Computed values

| Compound | Space group | Theory | Mean atomic volume [Å³/atom] | lab value |
|---|---|---|---|---|
| MoSeF7 | P-1 | r2SCAN+U+rVV10 | 15.4 | - |
| TiNbCrMnNi | P4/nmm, #129 | r2SCAN meta-GGA | 13.6 | - |
| Cs2SrSnI6 | P2_1/c, #14 | r2SCAN meta-GGA | 46.8 | - |
| Ag2InAs | P2_1, #4 | r2SCAN+rVV10 | 22.4 | - |
| Na7VO6 | P4_2/nnm, #134 | r2SCAN meta-GGA | 15.6 | - |
| Rb6As2TeSe3S4 | P2_1/m, #11 | HSE06 hybrid DFT | 36.6 | - |
| Mn2SiC | R-3m | r2SCAN meta-GGA | 10.5 | - |
| ScPt | R-3m | r2SCAN meta-GGA | 19.3 | ScPt (Pm-3m): volume = 17.45 Å³/atom (diffraction) |
| MnTiO2(OH)2 | Fdd2, #43 | r2SCAN+U | 9.0 | - |
| TiMnRuAl | F-43m, #216 | r2SCAN meta-GGA | 14.0 | - |
| Ti3Mo | Immm, #71 | DFT (PBEsol) | 16.1 | - |
| Ca2FeRh4B4 | Fmmm | r2SCAN meta-GGA | 13.2 | - |